Simulation summary

According to DFT (r2SCAN), zircon-type LuVO4 ((001)-plane biaxial strain: +1.5%) has an electron band mass of 1.20 m_e.
According to vdW-DF-cx, Co1 Pd2 Pt1 Si5 (P3m1, No. 156) has a density of states N(E) averaged over approximately E_F ± 0.2 eV of 0.377 states/eV per atom.
According to PET-OMat-S (machine-learned potential), Al4 Au3 Ge1 La2 (P-4m2, No. 115) (remark: without LO-TO splitting) has an ω_max(Γ) of 317 1/cm.
According to DFT (PBEsol), Ge4 Sn1 Te5 (Cm, No. 8) (uniaxial strain ε = -2% along [100]) has an average volume per atom of 27.1 Å³ per atom.
According to DFT (PBEsol), Br3 Cs2 I3 Mo1 (P-3m1, No. 164) ((0001)-plane biaxial strain: -2%) has a theoretical band gap of 0.00 eV.
At the DFT (PBEsol) level, zinc-blende FeN (F-43m) shows a bulk elastic modulus of 302 GPa. When FeN (P63/mmc) is measured, the bulk modulus is 198 GPa (synchrotron powder XRD in a diamond anvil cell).
At the EV93 level, RaCr2Bi2 (I4/mmm) (-1% biaxial strain in the (110) plane) shows a density of states N(E) averaged over approximately E_F ± 0.2 eV of 0.559 states/eV per atom and a largest atomic spin magnetic moment of 3.557 μB.
At the AM05 level, Ag1 Ti1 (R-3m, No. 166) shows a density of states N(E) averaged over approximately E_F ± 0.4 eV of 1.223 states/eV per atom.
According to DFT (r2SCAN), Cu5 Ni1 Rh4 (P3m1, No. 156) has a ΔH_f of 0.07 eV atom⁻¹.
According to hybrid DFT (HSE06), Ge1 Hf2 O8 Sn1 (Cmmm, No. 65) has a theoretical lowest direct bandgap of 3.740 eV and a reciprocal of the direction-averaged inverse hole effective mass of 1.686 m_e.
At the SCAN+rVV10 level, Ba1 Ga4 Mg1 (P6/mmm, No. 191) shows a density of states N(E) averaged over approximately E_F ± 0.2 eV of 0.456 states/eV per atom.
At the v2-sregTM level, Al2 Co1 Fe4 (R-3m, No. 166) (under 6 GPa pressure) shows a density of states N(E) averaged over approximately E_F ± 0.2 eV of 0.741 states/eV per atom, a degree of spin polarisation around E_F of -6.64 % and a largest atomic spin magnetic moment of 2.100 μB.